Al substituting for Si (site 2 of 6) in SnGeSi3 [R3m] (1 in 18) was studied in PBEsol (remark: doubtful: it relaxed to a cell whose proportions differ from the given one's by over 8%), where its ΔE_sub equals 0.26 eV. the RhCo(11-20) surface [P-6m2, No. 187] (slab thickness = 6.5 Å) was studied in vdW-DF-cx, where its WF equals 4.28 eV. Within PBEsol, the CsCl-type CoFe(110) surface (slab thickness = 11.9 Å) is found to have a net spin moment of 2.23 μ_B/atom. Within PBEsol, AlInGa2P3As [Pm, No. 6] is found to have a direction-averaged hole mass mh (harmonic mean) of 0.185 m_0, an isotropic shear modulus μ (Hill approximation) of 42.24 GPa, a Hill-averaged Young's modulus of 106.9 GPa, a mixing energy relative to In2Ga2P3As and Al2Ga2P3As in the Amm2 structure of 10.22 meV atom⁻¹, a νH of 0.266 and a HV (empirical estimate) of 6.378 GPa. Within PBEsol, the MgCd2SeTe2(010) surface [Cm, No. 8] (slab thickness = 9.0 Å) is found to have an electron affinity χ of 3.88 eV. A two-dimensional structure of MoSSe was studied in PBE (remark: doubtful), where its electron affinity χ equals 3.70 eV. Within PBE+D3(BJ), CdHg3I3Br5 [Pmm2, No. 25] is found to have an electron effective mass of 0.23 m_0. Ti substituting for Bi (site 2 of 2) in a sheet of GeBi2Te4 (1 in 8) was studied in r2SCAN (remark: doubtful), where its IP equals 4.75 eV. A two-dimensional structure of HfSe2 was studied in TPSS, where its IP equals 5.66 eV. AlIn2GaAs3P [Cm, No. 8] was studied in MS2 (remark: doubtful: it includes the strain energy of another functional's geometry), where its heat of formation equals -0.35 eV atom⁻¹. Within PBE, Pb2SnS2Se [P3m1] (remark: doubtful: the gap is so narrow that the bands may be inverted) is found to have a direction-averaged hole mass mh (harmonic mean) of 0.110 m_0. the NiCu5(100) surface [C2/m, No. 12] (slab thickness = 8.2 Å) was studied in LDA, where its density of electronic states g(E) within roughly 0.2 eV on either side of the Fermi level equals 0.445 states/eV per atom. Within PBE, diamond cubic Si [Fd-3m, No. 227] is found to have a volume per atom of 20.4 Å^3/atom. Experimentally, it has a volume of 20.02 Å³/atom (300 K, diffraction). Within r2SCAN+D3(BJ), cadmium substituting for indium (Cd_In) (next to 1 In and 3 Te) in In3GaTe2Se2 [P3m1, No. 156] (1 out of 12) is found to have a ΔE_sub of 0.82 eV. the NbMoN2(11-20) surface [P3m1, No. 156] (slab thickness = 7.3 Å) was studied in PBE, where its WF equals 3.85 eV. MgSc [C2/m, No. 12] was studied in PBEsol, where its density equals 2.495 g cm⁻³, its nearest-neighbor distance averaged over all atoms equals 3.153 Å, its lattice constant a equals 11.82 Å, its b-axis lattice constant equals 3.153 Å, its c lattice constant equals 5.595 Å and its angle between the a and c axes of the conventional cell equals 117.8 deg. Within PBE, L11 NiCu [R-3m] is found to have an average Fermi velocity of 3.401 10⁵ m/s and a highest spin magnetic moment among all atomic sites of 0.168 μB. A (10-10)-oriented slab of NaHg2 (approximately 14 Å thick, with In on the outermost Hg sites) was studied in r2SCAN, where its calculated E_gap equals 0.00 eV. the Mo2CSi(100) surface [Pmn2_1, No. 31] (slab thickness = 4.5 Å) was studied in LDA (remark: doubtful: it includes the strain energy of another functional's geometry), where its surface energy per unit area equals 3.10 J m-2. FeNiTlS2 [I-4m2, No. 119] was studied in LDA (remark: not the ground state), where its density of electronic states g(E) within roughly 0.4 eV on either side of the Fermi level equals 0.688 states/eV per atom, its spin polarization ratio near the Fermi energy equals 21.74 % and its highest spin magnetic moment among all atomic sites equals 1.624 μB. GeBiInTe4 [R3m, No. 160] was studied in WC (remark: doubtful: the gap is so narrow that the bands may be crossed or inverted), where its calculated E_gap equals 0.08 eV. W2TiMoSi8 [P-1, No. 2] was studied in PBEsol (remark: doubtful: it includes the strain energy of another functional's geometry), where its mixing energy relative to WMoSi4 and WTiSi4 in the C2/m structure equals -1.661 meV atom⁻¹. Within HSE06, the InSc2N3(11-20) surface [P3m1, No. 156] (slab thickness = 3.4 Å) is found to have an IP of 4.60 eV. Within BLYP, cadmium substituting for aluminum (Cd_Al) in LiRhAl2 [Fm-3m, No. 225] (1 out of 16) (remark: doubtful: it includes the strain energy of another functional's geometry) is found to have a ΔE_sub of 1.30 eV. the β-Pt2Si(10-10) surface (slab thickness = 16.9 Å) was studied in r2SCAN, where its nearest-neighbor distance averaged over all atoms equals 2.409 Å, its film thickness t from the outermost nuclear positions equals 15.14 Å and its shortest interatomic distance equals 2.290 Å. Within PBE, the Al2GaNP2(11-20) surface [P3m1, No. 156] (slab thickness = 7.3 Å) is found to have an electron affinity χ of 4.03 eV. HfZrC2 [P4/mmm, No. 123] was studied in PBEsol, where its density equals 9.777 g cm⁻³, its nearest-neighbor distance averaged over all atoms equals 2.319 Å, its average distance from Zr to its 6 nearest neighbors equals 2.319 Å and its average distance from Hf to its 6 nearest neighbors equals 2.319 Å. Within PBE, the Ta2O5(010) surface [Cmmm, No. 65] (slab thickness = 6.6 Å) is found to have a calculated E_gap of 1.96 eV. As measured, bulk Ta2O5 (phase not stated) has a band gap of 3.9 eV. Aluminum substituting for silicon (Al_Si) in CrSiTe3 [R-3, No. 148] (1 out of 6) was studied in PBE+D3(BJ), where its lattice constant a equals 6.797 Å, its c lattice constant equals 19.16 Å, its mean distance between the dopant and its 4 nearest neighbours equals 2.549 Å and its relative variation of the volume per atom equals -1.794 %. TaMo2ReS4Te4 [Pm, No. 6] was studied in PBE+D3(BJ), where its density equals 8.110 g cm⁻³, its nearest-neighbor distance averaged over all atoms equals 2.504 Å, its lattice constant a equals 5.776 Å, its b-axis lattice constant equals 3.338 Å, its c lattice constant equals 12.73 Å and its angle between the a and c axes of the conventional cell equals 91.88 deg. The (11-20) surface of GaAlO3 [R3c] (9.8 Å film) was studied in PBEsol, where its electron affinity χ equals 4.79 eV. The (11-20) surface of Lu [P63/mmc] (7.0 Å film) was studied in PBEsol (remark: doubtful: it includes the strain energy of another functional's geometry), where its surface energy per unit area equals 1.24 J m-2.